First-principles data

HSE06+D3(BJ) gives Sc substituting for Ga (site 2 of 2) in gamma-GaSe (space group R3m) (1 in 14) a calculated widest gap near the Fermi level of 1.765 eV and a calculated gap between filled and empty levels of 1.765 eV. Measurements on undoped GaSe (R3m) find a band gap of 2.0 eV.

PBEsol predicts that PS2Sc4 (space group #63) has a density of states within about 0.4 eV of the Fermi level of 0.588 states/eV per atom.

PET-OMat-S (machine-learned potential) predicts that a (010)-oriented surface of GeNb8 (space group #69) (9.7-Å-thick slab) has a surface energy of 2.46 J/m2.

LDA gives an antimony atom occupying an iron lattice site in iron monoboride (space group #63) (site fraction 1/12) (remark: doubtful: it includes the strain energy of another functional's geometry) a substitution energy of 6.30 eV.